Simulation summary

1. V3SeS3 (Cm, No. 8): r2SCAN (remark: doubtful: the cells may be in different spin or electronic states, so their differences needn't come from the stated change) average DOS within approximately ±0.4 eV of the Fermi level 0.503 states/eV per atom, DOS spin polarization near E_F 73.68 %, highest spin magnetic moment among all atomic sites 2.246 μ_B, enthalpy of mixing ΔH_mix from the C2/m end members V3Se4 and V3S4 -30.25 meV/atom
2. CdZnO2 (Cmc21, No. 36): HSE06 formation enthalpy -1.23 eV/atom
3. TeSe2, Po incorporated on the Te sublattice (Po_Te) in a sheet, 1 in 12: r2SCAN (remark: doubtful) ionisation energy 5.53 eV
4. Cu3TaNbO8 (P1): r2SCAN (remark: not the ground state) formation enthalpy -1.93 eV/atom
5. Sc13Cu11B2O26 (P1, No. 1), far pair: HSE06 calculated widest gap in the density of states around E_F 1.498 eV, calculated HOMO-LUMO energy gap ΔE_HL 1.179 eV
6. Cr3C (Pnma): HSE06 average DOS within approximately ±0.4 eV of the Fermi level 0.505 states/eV per atom
7. V5Cr3 (P4/mmm, No. 123), (110) face, 4.1 Å film: HSE12s vacuum work function 4.72 eV
8. Ti3Cu2O (P4132, No. 213), neutral O self-interstitial (O_i), 24-atom cell: LDA average DOS within approximately ±0.4 eV of the Fermi level 0.855 states/eV per atom
9. MgPt2In (P4/mmm), Ag substituting for Pt, 1 in 16: optB88-vdW (remark: doubtful: it includes the strain energy of another functional's geometry) substitutional energy 1.27 eV
10. TiCu2Al (P2/m, No. 10): r2SCAN average DOS within approximately ±0.4 eV of the Fermi level 0.787 states/eV per atom
11. Ca2ScAgTe4 (P2/m, No. 10): PBEsol cell volume per atom 28.2 Å³/atom
12. VTeI (P21/m, No. 11), sheet, 2 layers: LDA net spin moment 0.67 μB per atom
13. Cd2OS (Cm, No. 8), (010) face, 3.9 Å film: PBEsol calculated minimum direct band gap 1.929 eV
14. GaAl3P3Bi (R3m, No. 160): PET-OMAD-S (machine-learned potential) modulus of rigidity (Hill average) 32.85 GPa, VRH Young's modulus 84.66 GPa, C11 117.2 GPa, C12 44.63 GPa, C13 39.41 GPa, C33 119.0 GPa
15. SrMg4 (I4/m, No. 87), (110) face, 10.2 Å film: vdW-DF-cx (remark: doubtful: it includes the strain energy of another functional's geometry) surface energy 0.84 J m-2
16. CsKLiAlH6 (F-43m): r2SCAN transverse acoustic velocity v_T in polycrystalline form 2.460 km/s, Debye characteristic temperature from elastic data 342.1 K
17. Y5GeTe4 (I4/m, No. 87), (001) face, 6.0 Å film: PET-OMAD-S (machine-learned potential) surface energy 0.48 J m-2
18. Ag3In (Pmmn, No. 59): MACE-MPA-0 (machine-learned potential) cell volume per atom 18.9 Å³/atom [measured: Ag3In (Pm-3m): volume 17.79 Å³/atom (diffraction)]
19. Cs2TiF4Cl2 (C2/m), (010) surface, 3.4 Å film: HSE06 ionisation energy 7.88 eV
20. Cd5ZnSe6 (P31m, No. 157), (10-10) face, 19.1 Å film: r2SCAN surface energy 0.33 J m-2
21. half-Heusler ZrNiBi: PBEsol incompressibility 116 GPa
22. ScAlN2 (P2/m), neutral Al vacancy (site 1 of 2), 48-atom cell: HSE06 calculated widest gap in the density of states around E_F 2.006 eV, calculated HOMO-LUMO energy gap ΔE_HL 0.000 eV
23. PtZn3 (I4/mmm, No. 139), (100) face, 5.7 Å film: HSE06 vacuum work function 4.29 eV
24. InGaSb2 (I-42d), Zn substituting for In, 1 in 8: r2SCAN substitutional energy 0.48 eV
25. SrPSe3 (P21/c, No. 14), (110) face, 9.2 Å film: HSE12 ionisation energy 5.00 eV
26. VWSn (I4/mmm, No. 139): HISS average DOS within approximately ±0.2 eV of the Fermi level 0.551 states/eV per atom
27. Cd2Zn3S4Se (I-4m2), (100) surface, 5.9 Å film: N12 EA 3.54 eV
28. MnFe3 (P4/mmm, No. 123): LDA average DOS within approximately ±0.4 eV of the Fermi level 1.266 states/eV per atom, DOS spin polarization near E_F 34.68 %, highest spin magnetic moment among all atomic sites 2.175 μ_B
29. Ni3Al2ZnGa (C2/m, No. 12): MACE-MPA-0 (machine-learned potential) cell volume per atom 13.5 Å³/atom
30. Li3OsO4 (C2/m, No. 12), (010) face, 5.8 Å film: r2SCAN+D3(BJ) (remark: not the ground state; doubtful: it includes the strain energy of another functional's geometry) surface energy 1.50 J m-2
31. VPd5 (Cmmm, No. 65), (010) face, 22.8 Å film: vdW-DF-cx (remark: doubtful: it includes the strain energy of another functional's geometry) surface energy 1.86 J m-2
32. Ni8Si (I4/mmm, No. 139): PBEsol+DMFT largest long-lived d-shell local moment in the paramagnetic state 0.202 μ_B, instantaneous d-shell moment (maximum over sites) 1.026 μ_B